Calculated properties

AuCsSe (Cmcm) was studied in HSE06, where its theoretical density equals 5.891 g/cm³, its nearest-neighbor distance averaged over all atoms equals 2.849 Å, its lattice constant a equals 7.312 Å, its lattice parameter b equals 8.774 Å, its unit cell dimension c equals 7.185 Å and its mean separation ⟨d⟩ between selenium and its 2 closest neighbors equals 2.433 Å. As measured, it has a = 7.165, b = 8.625, c = 6.862 Å (diffraction, on the paper's own axes).

Within r²SCAN, A15 V3Pd (Pm-3n) is found to have a theoretical density of 7.878 g/cm³, a nearest-neighbor distance averaged over all atoms of 2.461 Å, a lattice constant a of 4.781 Å and a mean separation ⟨d⟩ between palladium and its 12 closest neighbors of 2.673 Å. In the lab, it shows a = 4.816 Å (Cr3Si type).

Within r2SCAN+D3(BJ), SnTiS4 (C2/m) is found to have a theoretical density of 3.833 g/cm³, a nearest-neighbor distance averaged over all atoms of 2.470 Å, a lattice constant a of 13.09 Å, a lattice parameter b of 3.532 Å, a unit cell dimension c of 6.229 Å and a conventional unit-cell parameter β of 117.5 °.

Within r²SCAN, PbSn2S2Te (Cmc21) is found to have a theoretical density of 5.564 g/cm³, a nearest-neighbor distance averaged over all atoms of 2.735 Å, a lattice constant a of 18.49 Å, a lattice parameter b of 6.476 Å, a unit cell dimension c of 6.343 Å and a mean separation ⟨d⟩ between tellurium and its 6 closest neighbors of 3.180 Å.

InAuAgBa2 (Pmmm) ((1+1) SL) was studied in r²SCAN, where its theoretical density equals 7.383 g/cm³, its nearest-neighbor distance averaged over all atoms equals 3.157 Å, its lattice constant a equals 4.819 Å, its lattice parameter b equals 6.533 Å, its unit cell dimension c equals 9.921 Å and its mean separation ⟨d⟩ between silver and its 10 closest neighbors equals 3.353 Å.

Within PBEsol, Ni2N (Pnnm) is found to have a theoretical density of 7.840 g/cm³, a nearest-neighbor distance averaged over all atoms of 1.861 Å, a lattice constant a of 4.196 Å, a lattice parameter b of 4.790 Å, a unit cell dimension c of 2.769 Å and a mean separation ⟨d⟩ between nickel and its 3 closest neighbors of 1.909 Å.

Co2TiAsP (P3m1) ((1+1) SL) was studied in r²SCAN, where its theoretical density equals 6.604 g/cm³, its nearest-neighbor distance averaged over all atoms equals 2.261 Å, its lattice constant a equals 3.681 Å, its unit cell dimension c equals 5.820 Å, its mean separation ⟨d⟩ between phosphorus and its 4 closest neighbors equals 2.181 Å and its mean separation ⟨d⟩ between arsenic and its 4 closest neighbors equals 2.258 Å.

LuCrO4 (I41/amd) was studied in r²SCAN, where its theoretical density equals 6.316 g/cm³, its nearest-neighbor distance averaged over all atoms equals 1.797 Å, its lattice constant a equals 7.029 Å, its unit cell dimension c equals 6.193 Å and its mean separation ⟨d⟩ between lutetium and its 8 closest neighbors equals 2.323 Å. When it is measured, a = 7.027, c = 6.2 Å (diffraction).

Within HSE06, Zn2Mg2SSe3 (Fmm2) ((1+1) SL) is found to have a theoretical density of 3.914 g/cm³, a nearest-neighbor distance averaged over all atoms of 2.435 Å, a lattice constant a of 8.105 Å, a lattice parameter b of 8.140 Å, a unit cell dimension c of 11.53 Å and a mean separation ⟨d⟩ between zinc and its 4 closest neighbors of 2.455 Å.

Within r²SCAN, ZrTaNbN (P4mm) (1 + 1 superlattice) is found to have a theoretical density of 10.21 g/cm³, a nearest-neighbor distance averaged over all atoms of 2.315 Å, a lattice constant a of 3.319 Å, a unit cell dimension c of 11.19 Å, a mean nearest-neighbor distance dNN(Ta) of 2.466 Å and a mean nearest-neighbor distance dNN(Nb) of 2.460 Å.

HgZnMg4As4 (P3m1) ((1+1) SL) was studied in HSE06, where its theoretical density equals 5.273 g/cm³, its nearest-neighbor distance averaged over all atoms equals 2.668 Å, its lattice constant a equals 4.213 Å, its unit cell dimension c equals 13.58 Å, its mean separation ⟨d⟩ between zinc and its 7 closest neighbors equals 2.782 Å and its mean separation ⟨d⟩ between mercury and its 7 closest neighbors equals 2.833 Å.

Zn2Sn2TeSSe2 (P3m1) ((1+1) SL) was studied in r2SCAN+rVV10, where its theoretical density equals 5.151 g/cm³, its nearest-neighbor distance averaged over all atoms equals 2.568 Å, its lattice constant a equals 3.994 Å, its unit cell dimension c equals 16.00 Å, its mean separation ⟨d⟩ between sulfur and its 3 closest neighbors equals 2.331 Å and its mean separation ⟨d⟩ between tellurium and its 3 closest neighbors equals 2.512 Å.

Mg4Ca2Se3S3 (P2/m) ((1+1) SL) was studied in HSE06, where its theoretical density equals 3.405 g/cm³, its nearest-neighbor distance averaged over all atoms equals 2.713 Å, its lattice constant a equals 6.725 Å, its lattice parameter b equals 3.886 Å, its unit cell dimension c equals 9.525 Å and its conventional unit-cell parameter β equals 90.05 °.

rock-salt VC (Fm-3m) was studied in r²SCAN, where its theoretical density equals 5.875 g/cm³, its nearest-neighbor distance averaged over all atoms equals 2.072 Å, its lattice constant a equals 4.144 Å and its mean separation ⟨d⟩ between vanadium and its 6 closest neighbors equals 2.072 Å. Experiment gives it a density of 5.77 g/cm³ (face-centred cubic) and a = 4.15 Å (NaCl type).

Within r²SCAN, Zn4PtPdY6 (Pmmm) ((2+2) SL) is found to have a theoretical density of 6.866 g/cm³, a nearest-neighbor distance averaged over all atoms of 3.032 Å, a lattice constant a of 3.544 Å, a lattice parameter b of 10.50 Å, a unit cell dimension c of 14.25 Å and a mean separation ⟨d⟩ between palladium and its 8 closest neighbors of 3.040 Å.

Within PBEsol, MnCaSbH (P4/nmm) (remark: not the ground state) is found to have a theoretical density of 5.449 g/cm³, a nearest-neighbor distance averaged over all atoms of 2.425 Å, a lattice constant a of 3.986 Å, a unit cell dimension c of 8.355 Å and a mean separation ⟨d⟩ between antimony and its 4 closest neighbors of 2.566 Å.